Crystal  Space group  System  Theory  Result  lab value
tetragonal HfSnGe$_2$O$_8$  I-4  -  MACE-MPA-0+D3(BJ) (machine-learned potential)  elastic stiffness coefficient c$_{44}$ 54.91 GPa; VRH Poisson's ratio 0.333; v$_L$ (polycrystal) 6.431 km s⁻¹; transverse acoustic velocity v$_T$ in polycrystalline form 3.217 km s⁻¹; Θ$_D$ (elastic) 491.3 K  -
orthorhombic Cu$_2$InGaO$_4$  Imm2  -  r2SCAN meta-GGA  cell length a 3.134 angstrom; lattice parameter b 23.02 angstrom; lattice parameter c 5.473 angstrom; volumetric mass density 6.317 g/cc; mean distance to the closest neighbouring atom 1.901 angstrom  -
Ta2V3CN4  Amm2  -  PET-OMat-S (machine-learned potential)  arithmetic mean of the Voigt and Reuss shear moduli 224.7 GPa; E$_{VRH}$ 549.8 GPa; VRH Poisson's ratio 0.223; v$_L$ (polycrystal) 7.957 km s⁻¹; transverse acoustic velocity v$_T$ in polycrystalline form 4.750 km s⁻¹; Θ$_D$ (elastic) 733.5 K  -
chalcopyrite ZnGeAs$_2$  -  -  DFT (PBEsol)  theoretical E$_g$ (direct) 0.147 eV  band gap = 1.15 eV
orthorhombic Ag$_2$Cu$_2$Al  Immm  -  EAM (force field)  arithmetic mean of the Voigt and Reuss shear moduli 31.65 GPa; E$_{VRH}$ 87.32 GPa; VRH Poisson's ratio 0.379; v$_L$ (polycrystal) 4.489 km s⁻¹; transverse acoustic velocity v$_T$ in polycrystalline form 1.980 km s⁻¹; Θ$_D$ (elastic) 268.6 K  -
Bi2Se3  -  sheet  rSCAN  EA 5.09 eV  -
cubic Laves phase CaNi$_2$  -  -  DFT (PBE)  near-Fermi-level density of states (DOS, window half-width ≈ 0.2 eV) 0.921 states/eV per atom; arithmetic mean of the Voigt and Reuss shear moduli 42.47 GPa; E$_{VRH}$ 110.3 GPa; elastic stiffness coefficient c$_{11}$ 137.4 GPa; elastic stiffness coefficient c$_{12}$ 68.13 GPa; elastic stiffness coefficient c$_{44}$ 48.69 GPa  -
rhombohedral ScIn$_2$GaO$_6$  R3  -  DFT-LDA  average volume per atom 11.4 A^3/atom  -
tetragonal NaScTi$_2$O$_6$  I-42m  -  rSCAN  theoretical E$_g$ (direct) 2.452 eV  -
CdAs2O6  P-31m  -  DFT (PBE)  average volume per atom 11.7 A^3/atom  volume = 10.91 Å³/atom (293 K, diffraction)
rhombohedral Cu$_2$SnGeO$_6$  R3  -  DFT (PBE)  average volume per atom 11.0 A^3/atom  -
Mg3Zn3In4N8  C2  -  mBJ  CBM effective mass 0.15 m0  -
cubic Sc$_3$La  Fm-3m  -  DFT (PBE)  softest optical mode frequency at q = 0 (negative if unstable) 99.26 cm⁻¹  -
monoclinic MgSc$_2$GeO$_6$  P2$_1$/c  at 10 GPa  r2SCAN meta-GGA  orientationally averaged effective hole mass (harmonic average) 1.242 m0  -
Hf2Zr2N3  R3m  +1.6% biaxial strain in the (0001) plane, other dimensions held  r2SCAN+rVV10  near-Fermi-level density of states (DOS, window half-width ≈ 0.2 eV) 0.622 states/eV per atom  -
monoclinic FeZnSSe  Cm  biaxially strained by +2.4% in the (001) plane, cell otherwise fixed  DFT (PBE)  net magnetic moment μ 0.00 μ_B/atom  -
HfTa2NbN4  P2/m  -  MACE-MPA-0 (machine-learned potential)  average volume per atom 11.1 A^3/atom  -
rhombohedral In$_2$PAs  R3m  -  PBE+D3  ΔE (vs. Cm phase) 2.42 meV atom⁻¹  -
stannite Cu2HgSiTe4  I-42m  -  DFT (PBEsol)  formation energy per atom -0.06 eV/atom  -
ScV2N2Br  P-6m2  +1.5% uniaxial strain along [1-100]  DFT (PBEsol)  average volume per atom 12.7 A^3/atom  -
FePdAs2Se2  P21  at 10 GPa  DFT (PBEsol)  longest Fe bond length in the first coordination shell 2.336 angstrom; volumetric change -6.152 %  -
monoclinic Ru$_2$CoNi  P2/m  -  WC  net magnetic moment μ 0.67 μ_B/atom  -
LaYAl2O6  R32  -2% uniaxial strain along [0001]  r2SCAN meta-GGA  average transverse strain 0.376 %  -
tetragonal SnMgS$_2$  P4mm  -  GW (G0W0 from PBEsol)  theoretical VBM–CBM gap 1.32 eV  -
rhombohedral Li$_2$TaNbO$_6$  R3  +1.6% strain along [11-20], no Poisson relaxation  DFT (PBEsol)  theoretical VBM–CBM gap 3.40 eV  -
trigonal InAlAsSb  P3m1  -0.5% [11-20] uniaxial strain  PET-OMat-S+D3(BJ) (machine-learned potential)  average volume per atom 28.5 A^3/atom  -
monoclinic NiPt$_3$Si$_4$  Pm  -  MACE-MPA-0 (machine-learned potential)  formation energy per atom -0.64 eV/atom  -
rhombohedral CSi$_4$  R-3m  -  PW91  near-Fermi-level density of states (DOS, window half-width ≈ 0.2 eV) 0.150 states/eV per atom  -
Sc3Co2Ge3  Cmcm  -  r2SCAN meta-GGA  average volume per atom 16.3 A^3/atom  volume = 16.76 Å³/atom (diffraction)
orthorhombic ScIn$_2$N$_3$  Cmc2$_1$  -  HSE06 hybrid DFT  theoretical VBM–CBM gap 2.56 eV  -
rhombohedral Sc$_3$InN$_4$  R-3m  at 20 GPa  vdW-DF-cx  theoretical VBM–CBM gap 0.54 eV  -
InGaAlP3  Cm  +1.6% biaxial strain in the (100) plane, other dimensions held  PBE0@PBE  theoretical VBM–CBM gap 2.85 eV  -